crystal & space group & system & theory & remark & result & measured \\
\hline
α-molybdenum(III) chloride & C2/m & -3.6% biaxial strain in the (001) plane & LDA & - & computed energy band gap 0.74 eV & - \\
hcp elemental tantalum & - & - & LDA & - & cell volume per atom 17.8 Å^3/atom & Ta (P-421m): volume 18.44 Å³/atom (295 K, diffraction) \\
GaSbTe3 & - & sheet, on the lattice of InSbTe3 & AM05 & doubtful & EA 4.75 eV & - \\
hexagonal dieuropium trioxide & - & on the lattice of Pr2O3 & PBEsol & - & magnetization M 2.40 μB/atom & - \\
cubic perovskite potassium trifluoronickelate & - & - & HSEsol & - & magnetization M 0.00 μB/atom & - \\
ZrHfSiGe & Pmm2 & on the lattice of ZrTiSiGe & r2SCAN+rVV10 & - & electronic DOS in a window of about ±0.2 eV centered on the Fermi energy 0.349 states/eV per atom & - \\
rhombohedral Mg$_6$ZnSe$_7$ & R$\bar{3}$m & - & MACE-MPA-0 (machine-learned potential) & - & cell volume per atom 20.6 Å^3/atom & - \\
ZrTiO4 & Cm & +1.6% uniaxial strain along [010] & PET-OMAD-S (machine-learned potential) & - & cell volume per atom 13.4 Å^3/atom & - \\
orthorhombic ordered Sn$_{0.25}$Ge$_{0.5}$Si$_{0.25}$O$_2$ & Pmmm & -0.75% biaxial strain in the (001) plane & rigid-ion Morse (force field) & - & cell volume per atom 9.7 Å^3/atom & - \\
monoclinic PbGe$_3$Te$_4$ & Cm & - & PET-OMat-S (machine-learned potential) & - & E$_f$ -0.16 eV/atom & - \\
W & Fm-3m & - & r²SCAN & - & electronic DOS in a window of about ±0.2 eV centered on the Fermi energy 1.231 states/eV per atom; mean carrier speed at the Fermi energy 4.745 10⁵ m/s & - \\
tetragonal elemental iron & I4/mmm & - & PET-OMat-S (machine-learned potential) & doubtful & cell volume per atom 10.3 Å^3/atom & Fe (Im-3m): volume 11.76 Å³/atom (298 K, diffraction) \\
hafnium(IV) oxide & - & free-standing 2D crystal & HSE03 & - & computed minimum vertical band gap 6.462 eV & - \\
VAsO5 & P-1 & +3% biaxial strain in the (001) plane & LDA & doubtful & electron effective mass 4.59 m_e & - \\
monoclinic ordered SnSe$_{0.75}$S$_{1.25}$ & Cm & - & PBEsol+D3(BJ)-ATM & doubtful & harmonic average of the effective mass of holes over crystal directions 0.582 m_e & - \\
orthorhombic strontium tin oxide & Cmmm & on the lattice of SrTiO3 & PBE & doubtful & harmonic average of the effective mass of holes over crystal directions 0.965 m_e & - \\
monoclinic GeSi$_2$O$_6$ & C2 & +1.5% uniaxial strain along [001] & r²SCAN & doubtful & harmonic average of the effective mass of holes over crystal directions 3.663 m_e & - \\
In2AsSb & P3m1 & +3% uniaxial strain along [0001] & PBE & - & cell volume per atom 33.3 Å^3/atom & - \\
TiMoSi2 & Pmm2 & +1.5% biaxial strain in the (001) plane & TPSS & - & electronic DOS in a window of about ±0.2 eV centered on the Fermi energy 0.446 states/eV per atom; mean carrier speed at the Fermi energy 5.423 10⁵ m/s & - \\
HfZrS4 & P-3m1 & -2.4% uniaxial strain along [1-100], other dimensions held & GLLB-SC & - & electron effective mass 0.57 m_e & - \\
Ti3O5 & C2/m & - & r²SCAN & doubtful & electronic DOS in a window of about ±0.4 eV centered on the Fermi energy 0.383 states/eV per atom & - \\
CuS & P42/mmc & at 10 GPa & PBE & - & electronic DOS in a window of about ±0.2 eV centered on the Fermi energy 0.366 states/eV per atom; mean carrier speed at the Fermi energy 6.551 10⁵ m/s & - \\
tetragonal Mn$_2$ZnAl & P4/mmm & +2.25% shear strain between [110] and [001] & LDA & - & electronic DOS in a window of about ±0.2 eV centered on the Fermi energy 0.745 states/eV per atom; mean carrier speed at the Fermi energy 3.515 10⁵ m/s; spin polarisation near the Fermi level -36.18 %; largest local spin magnetic moment μ$_{spin}$ 2.343 μ_B & - \\
Sb2Se2Te & R3m & - & PET-OMat-S (machine-learned potential) & doubtful: it includes the strain energy of another functional's geometry & E$_f$ -0.21 eV/atom & - \\
hexagonal yttrium orthoscandate & P6$_3$/mmc & - & r²SCAN & - & bulk modulus B 164 GPa & - \\
fluorite-type strontium dichloride & Fm$\bar{3}$m & - & PBEsol+D3(BJ) & doubtful: it includes the strain energy of another functional's geometry & total energy with respect to the Pnnm structure -82.24 meV/atom & - \\
rhombohedral ordered Ta$_{0.25}$Nb$_{0.75}$Co$_2$ & R3m & -1% biaxial strain in the (0001) plane & PBE & - & ε$_⊥$ (normal to the (0001) plane) 0.707 % & - \\
orthorhombic ordered Mg$_{0.25}$Zn$_{0.5}$Hg$_{0.25}$Se & Pmm2 & - & PBE+D3(BJ) & - & cell volume per atom 24.9 Å^3/atom & - \\
Sr2ZrTiO6 & P4/mmm & - & HSEsol & - & computed energy band gap 3.32 eV & - \\
rock-salt CsCl & Fm-3m & at 6 GPa & r²SCAN & - & cell volume per atom 34.2 Å^3/atom & CsCl (Fm-3m) at ambient pressure: volume 43.24 Å³/atom (diffraction) \\
tetragonal HfNb$_3$S$_8$ & P4/mmm & at 5 GPa & PBEsol & doubtful & electronic DOS in a window of about ±0.4 eV centered on the Fermi energy 0.980 states/eV per atom & - \\
cubic LuYCo$_4$ & F$\bar{4}$3m & no spin & PBE & - & cell volume per atom 14.6 Å^3/atom & - \\